{"formula": "YSc3C2S2", "sg": "No. 156", "case": "neutral sulfur vacancy (V_{S}) (next to 6 Sc), cell size N_atoms = 32", "xc": "r2SCAN", "calculated largest energy gap near the Fermi level [eV]": 0.208, "calculated occupied-unoccupied gap [eV]": 0.000}
{"formula": "Sr4SSe3", "sg": "P2/c", "case": "Te substituting for Se (site 3 of 3), 1 in 12", "xc": "GW (G0W0 from r²SCAN)", "calculated largest energy gap near the Fermi level [eV]": 3.456, "calculated occupied-unoccupied gap [eV]": 3.456}
{"formula": "BaPbOsO6", "sg": "P312", "xc": "DD-r²SCANH", "calculated largest energy gap near the Fermi level [eV]": 1.018, "calculated occupied-unoccupied gap [eV]": 1.018}
{"formula": "TiSnS3Se", "case": "freestanding sheet", "xc": "r²SCAN+rVV10", "calculated largest energy gap near the Fermi level [eV]": 0.732, "calculated occupied-unoccupied gap [eV]": 0.732}
{"formula": "BaLaCuS3", "sg": "No. 62", "case": "chlorine at the sulfur position (Cl_{S}) (site 1 of 3), 1 in every 24 substituted", "xc": "HSE06", "calculated largest energy gap near the Fermi level [eV]": 1.868, "calculated occupied-unoccupied gap [eV]": 0.000}
{"formula": "SiO2", "sg": "Ama2", "case": "S substituting for O (site 1 of 3), 1 in 32", "xc": "DD-PBE0", "calculated largest energy gap near the Fermi level [eV]": 8.885, "calculated occupied-unoccupied gap [eV]": 8.885, "measured": "undoped SiO2 (amorphous): band gap = 8.9 eV (approximate)"}
{"formula": "BaSrTiSe4", "sg": "No. 11", "case": "neutral titanium vacancy (V_{Ti}), cell size N_atoms = 28", "xc": "HSE06", "calculated largest energy gap near the Fermi level [eV]": 2.306, "calculated occupied-unoccupied gap [eV]": 2.306}
{"formula": "LaMnO3", "sg": "Pnma", "xc": "r2SCAN", "calculated largest energy gap near the Fermi level [eV]": 0.375, "calculated occupied-unoccupied gap [eV]": 0.000, "measured": "optical gap = 1.5 eV (roughly, the onset of absorption, between 10 and 300 K, by reflectance and Kramers–Kronig analysis, on a twinned crystal)"}
{"formula": "Zr2Pd2InSb", "sg": "I-42d", "case": "Ir substituting for Pd, 1 in 8", "xc": "HSE06", "remark": "doubtful: the k-mesh, or the interpolation on it, may be too coarse", "calculated largest energy gap near the Fermi level [eV]": 0.646}
{"formula": "Ba2P7I", "sg": "P21/m", "case": "Se substituting for P (site 5 of 5), 1 in 28", "xc": "AM05", "remark": "doubtful", "calculated largest energy gap near the Fermi level [eV]": 0.870}
{"formula": "Zn3Sn2O7", "sg": "No. 36", "case": "neutral tin vacancy (V_{Sn}), cell size N_atoms = 48", "xc": "HSE06", "remark": "doubtful", "calculated largest energy gap near the Fermi level [eV]": 1.368}
{"formula": "wurtzite CdSe", "sg": "P63mc", "case": "Be substituting for Cd, 12.5% Be", "xc": "GLLB-SC", "calculated largest energy gap near the Fermi level [eV]": 1.763, "calculated occupied-unoccupied gap [eV]": 1.763, "measured": "undoped CdSe (hexagonal, P63mc): band gap = 1.74 eV"}